Simulation summary

| crystal | symmetry | case | theory | volume [Å³/atom] | experiment |
|---|---|---|---|---|---|
| Cl$_{2}$INa | P6$_{3}$/mmc | - | optB88-vdW | 32.2 | - |
| AlGaNP | P3m1 | at 4.5 GPa | PBEsol | 14.9 | - |
| Ge$_{2}$Ni$_{2}$Sc | I4/mmm | - | SevenNet-0 (machine-learned potential) | 15.1 | - |
| PtZn$_{3}$ | P4/mmm | - | r2SCAN | 14.3 | - |
| AlIn$_{2}$N$_{4}$Sc | C2/m | - | r2SCAN+D3(BJ)-ATM | 11.2 | - |
| HgNaPS$_{4}$ | I-4 | - | PBEsol | 26.3 | - |
| Al$_{5}$AsInSb$_{5}$ | P3m1 | +3% biaxial strain in the (11-20) plane | HISS | 30.1 | - |
| NbWZr | Imma | - | HSE06 | 19.1 | - |
| hcp Mg | P6$_{3}$/mmc | - | AM05 | 22.6 | volume 23.79 Å³/atom (diffraction) |
| BaSrBiVO6 | R3 | - | LDA | 14.0 | - |
| CsO$_{8}$W$_{2}$Y | P-3m1 | - | PET-MAD-S 1.6 (machine-learned potential) | 21.4 | - |
| Fr2Ga2P2O | C2/m | - | r2SCAN | 26.1 | - |
| BaSr2MgO | P4/mmm | - | MACE-MPA-0 (machine-learned potential) | 32.3 | - |
| MgHg2Zn3S6 | P3m1 | - | optPBE-vdW | 23.1 | - |
| MgGeN2 | R-3m | -1.5% biaxial strain in the (10-10) plane | PBEsol | 9.3 | - |
| Bi$_{2}$BrLaO$_{4}$ | P4/mmm | -1.6% uniaxial strain along [100] | r2SCAN | 18.5 | - |
| α-Sn | - | -1.2% biaxial strain in the (001) plane | HSE06 | 34.7 | unstrained Sn (Fd-3m): volume 34.19 Å³/atom (diffraction) |
| α-OSn | - | -2% uniaxial strain along [110] | HSE06+D3(BJ) | 16.3 | unstrained OSn (P4/nmm): volume 17.46 Å³/atom (diffraction) |
| C$_{2}$InSTi$_{4}$ | P-6m2 | - | r2SCAN | 13.7 | - |
| C$_{4}$Hf$_{2}$NbTa | Cmmm | - | r2SCAN | 11.8 | - |
| AuGe$_{3}$Sr | I4mm | - | HISS | 21.4 | - |
| Al$_{4}$PtRh$_{2}$ | Cmmm | - | r2SCAN | 14.9 | - |
| AlAs$_{2}$In$_{2}$N | Imm2 | - | PET-OMat-S (machine-learned potential) | 21.9 | - |
| Cu$_{2}$VW | Cmmm | - | TPSS | 13.0 | - |
| VIrCo | P63/mmc | - | PBEsol | 12.2 | - |
| AgAsLi$_{2}$S$_{4}$ | I-42m | - | PET-OMat-S (machine-learned potential) | 21.3 | - |
| Ba$_{5}$In | P4/mmm | - | PBEsol | 51.1 | - |
| HfK$_{2}$O$_{6}$Ta | Fm-3m | - | SCAN+rVV10 | 13.3 | - |
| As$_{2}$Li$_{2}$MgZn | P-4m2 | - | r2SCAN | 18.3 | - |
| Bi$_{2}$CaS$_{4}$ | C2/m | - | LDA | 26.8 | - |
| MgO$_{3}$Zn$_{2}$ | I-4m2 | at 10 GPa | PET-OMat-S (machine-learned potential) | 11.5 | - |
| CuTe$_{4}$Zn$_{3}$ | P-43m | +1% biaxial strain in the (110) plane | MACE-MPA-0 (machine-learned potential) | 29.6 | - |